| Formula | Space group | System | experiment | Method | Remark | Computed bandgap energy [eV] |
|---|---|---|---|---|---|---|
| indium monotelluride | - | 2D slab | - | HSE06@PBE | - | 2.28 |
| Pb₄C₂SnGe | P3m1 | 1 + 1 superlattice | - | TPSS | - | 0.00 |
| Ge2STe | Cm | - | - | r²SCAN0 | - | 1.46 |
| Hf2Ti2CN | P2 | 2 + 2 superlattice | - | AM05 | - | 0.00 |
| zirconium nitride | P6₃/mmc | - | ZrN (Fm-3m): band gap 0 eV (a metal, no gap) | rev-vdW-DF2 | - | 0.00 |
| Hg₂MgZnSe₂Te₂ | Pmm2 | 2 + 2 superlattice | - | PBE+D3(BJ) | - | 0.00 |
| Mo₄S₂Se₅Te | P3m1 | - | - | LDA | - | 0.20 |
| Bi₂SeTe₂ | - | 2D slab, two layers, turned 180°, Te over Te | - | HSE06 | - | 1.12 |
| InAl₃As₄ | Amm2 | - | - | WC | - | 1.07 |
| WSSe | - | sheet, two layers, turned 180°, Se over S | - | vdW-DF | - | 0.74 |
| Y2TaNbO8 | P1 | 2 + 2 superlattice | - | PBE0@PBE | - | 5.55 |
| vanadium ditelluride | - | 2D slab, two layers, parallel, Te over V | - | PBE+D3(BJ) | - | 0.00 |
| MnCdAsI | P3m1 | - | - | LDA | - | 0.00 |
| SiGeO₄ | Cmmm | 1 + 1 superlattice | - | PW91 | - | 2.74 |
| molybdenum diselenide | - | 2D slab, two layers, turned 180°, Se over Se | - | r²SCAN | - | 1.54 |
| antimony selenide | - | 2D slab, two layers, parallel, Se over a deeper Se | - | PBE0@PBE | doubtful: the step to a band edge, which was taken from another method's bands, may not hold here | 0.88 |
| Hf3Zr3C2N2 | Pm | 1 + 1 superlattice | - | LDA | - | 0.00 |
| SnGeSSe | Pm | - | - | HSE06 | - | 0.98 |
| SnS2 | - | sheet | - | HSE06 | - | 2.43 |
| Bi2ScFeO6 | R3 | 1 + 1 superlattice | - | HSE06 | - | 3.32 |
| Cd₃STeSe | Pmm2 | 2 + 2 superlattice | - | HSE06@PBE | - | 1.22 |
| RbAuTe | Pmma | - | - | PBEsol | - | 0.80 |
| WSTe | - | 2D slab | - | optB86b-vdW | - | 1.26 |
| K₂TaNbO₆ | R3m | - | KTa0.5Nb0.5O3 (alloy): band gap 3.6 eV | PBE | - | 2.28 |
| BiSbSe₂Te | - | 2D slab, two layers, parallel, Se over Se | - | HSE06 | - | 1.16 |
| hafnium diselenide | - | 2D slab, two layers, parallel, Se over Se | - | HSE06+D3(BJ)-ATM | - | 1.07 |
| tungsten diselenide | - | 2D slab, two layers, parallel, Se over a hollow | - | PW91 | - | 1.42 |
| BaSrTiRuO6 | P4mm | 1 + 1 superlattice | - | LDA | - | 0.00 |
| Zr₂TaTiSi₄ | Pm | 1 + 1 superlattice | - | PBE | - | 0.00 |
| C15 CaAl₂ | - | - | - | r²SCAN | - | 0.00 |
| RbLiSe | P4/nmm | - | - | r²SCAN | - | 2.98 |
| In2IBr | Amm2 | 3 + 3 superlattice | - | r²SCAN | - | 1.44 |